Calculated properties

Formula  Symmetry  Case  Theory  Volume [Å³/atom]  experiment
rhombohedral Ti4B6N  R-3m, #166  no spin  DFT-PBE  8.8  -
orthorhombic chromium antimony triselenide (CrSbSe3)  Pnma, #62  -  r²SCAN+rVV10  23.5  -
cubic InRhTi6  Pm-3, #200  -  DFT-PBE  16.9  -
monoclinic In2BaO4  P2_1/m, #11  -  DFT-PBEsol  16.2  In2BaO4 (P21/c): volume = 14.68 Å³/atom (diffraction)
Li2FeO3  C2/c  -  r²SCAN+U  8.6  -
orthorhombic MnNiZnO4  Imma, #74  -  DFT-PBE  10.3  -
tetragonal Mn2K9As2F7  I4/mmm, #139  -  DFT (r2SCAN)  21.4  -
hexagonal CdAuLa  P-62m, #189  -  DFT-PBE  25.7  volume = 24.74 Å³/atom (diffraction)
hexagonal WZrC2  P6_3/mmc, #194  -  DFT (r2SCAN)  11.5  -
MgSiO3  R-3c  -  DFT-PBE  8.5  MgSiO3 (Pbca): volume = 10.42 Å³/atom (diffraction)
monoclinic Nb9Se  C2/m, #12  -  r²SCAN+rVV10  17.8  -
rhombohedral Th2TeI2  R-3m, #166  -  r²SCAN+rVV10  33.9  -
hexagonal Ta2BaSe4  P-6m2, #187  -  r²SCAN+rVV10  24.8  -
rhombohedral BaRaF4  R-3m, #166  -  vdW-DF3-opt2  20.6  -
CsAu3O4  Cmmm  no spin  DFT (r2SCAN)  22.8  -
CuHfTa2S6  P63/mcm  -  r²SCAN+rVV10  17.9  -
FeF2  P-3m1  -  r²SCAN+rVV10  11.9  FeF2 (P42/mnm): volume = 12.17 Å³/atom (diffraction)
orthorhombic VNbB3  Cmcm, #63  -  DFT (r2SCAN)  9.2  -
SrHgO2  P63/mcm  -  DFT (r2SCAN)  18.5  SrHgO2 (P3221): volume = 20.14 Å³/atom (diffraction)
Rb2KAu7  R3m  -  DFT (r2SCAN)  26.8  -
monoclinic BiCsSe2  P2_1/c, #14  -  r²SCAN+rVV10  36.5  -
tetragonal AlNaTe2  P-4m2, #115  -  r²SCAN+rVV10  33.6  -
monoclinic U4Si3  C2/m, #12  -  DFT-PBE  18.3  -
rhombohedral MnNiN2  R-3m, #166  -  DFT (r2SCAN)  8.7  -
Sb4Se3  R-3m  -  DFT-PBE  29.4  -
β-BiKP2Se6  -  -  DFT-PBE  29.3  volume = 27.13 Å³/atom (diffraction)
trigonal PdTeSe  P3m1, #156  -  r²SCAN+rVV10  22.0  -
trigonal Cu2Sr13S5  P3m1, #156  no spin  DFT (r2SCAN)  37.0  -
half-Heusler SnPtZr  -  -  DFT (r2SCAN)  21.6  -
hexagonal AuNa5As2  P6_3/mmc, #194  -  DFT (r2SCAN)  24.8  -
hexagonal HfPt2Ge  P6_3/mmc, #194  -  DFT (r2SCAN)  17.1  -
monoclinic Ge5Sb2Te5  Cm, #8  -  r²SCAN+D4  28.6  -